DFT results

| formula | space group | case | functional | remark | net magnetic moment μ [μB per atom] | lab value |
|---|---|---|---|---|---|---|
| titanium manganese sulfide (TiMn<sub>2</sub>S<sub>6</sub>) | C2/m, #12 | at 4 gigapascals | r²SCAN+rVV10 | - | 0.66 | - |
| chromium niobium vanadium nitride (Cr<sub>3</sub>NbV<sub>2</sub>N<sub>6</sub>) | P3m1, #156 | - | TASK | doubtful | 0.66 | - |
| PdMnSeS<sub>3</sub> | Cm, #8 | +1.6% axial strain in the [010] direction | SCAN+rVV10 | - | 0.48 | - |
| iron titanium silicide (FeTi<sub>2</sub>Si<sub>2</sub>) | P4/mbm, #127 | - | DFT (PBEsol) | - | 0.16 | - |
| intermetallic Fe<sub>2</sub>PdMn<sub>6</sub> | C2/m, #12 | - | optB88-vdW | not the ground state; doubtful | 0.18 | - |
| hexagonal SnMn<sub>3</sub> | P6<sub>3</sub>/mmc, #194 | at 2 gigapascals | hybrid DFT (HSE06) | - | 3.15 | - |
| intermetallic Mn<sub>2</sub>Pd<sub>3</sub>Ni | C2/m, #12 | -1.6% axial strain in the [010] direction | AM05 | - | 1.53 | - |
| intermetallic Cu<sub>2</sub>Co<sub>3</sub>PtAl<sub>2</sub> | Pmmm, #47 | keeping the Ir<sub>2</sub>Co<sub>3</sub>PtAl<sub>2</sub> lattice | hybrid DFT (HSE06) | - | 0.72 | - |
| intermetallic Ti<sub>2</sub>Ag<sub>3</sub> | Cmcm, #63 | - | DFT (r2SCAN) | - | 0.46 | - |
| intermetallic Fe<sub>6</sub>In<sub>2</sub>SnPb<sub>3</sub> | Imm2, #44 | - | DFT (PBEsol) | not the ground state | 0.95 | - |
| intermetallic Fe<sub>2</sub>Pd<sub>9</sub>Bi | I4/mmm, #139 | at 7.5 gigapascals | DFT (PBEsol) | not the ground state | 0.73 | - |
| scandium nickel gallium oxide (Sc<sub>2</sub>NiGaO<sub>6</sub>) | R3, #146 | keeping the Sc<sub>2</sub>NiAlO<sub>6</sub> lattice | HSE12s | - | 0.10 | - |
| intermetallic VAg<sub>8</sub> | I4/mmm, #139 | ferromagnetic configuration | BEEF-vdW | - | 0.42 | - |
| lanthanum orthoferrite | R-3c, #167 | 90° spin spiral | hybrid DFT (HSE06) | - | 0.00 | LaFeO3 (orthorhombic perovskite, Pnma): saturation moment per atom 0.0088 μB (single crystal, in a saturating field, weak ferromagnetic moment of canted antiferromagnet, bulk) |
| lanthanum manganese phosphide (LaMnP<sub>2</sub>) | R-3m, #166 | - | hybrid DFT (HSE06) | - | 0.94 | - |
| EuCuBi | P63/mmc | - | PBEsol+SOC | - | 2.32 | saturation moment per atom 2.383 μB (hexagonal ZrBeSi-type, single crystal, in a saturating field, in the basal plane, 2 K, isothermal magnetisation up to 16 T) |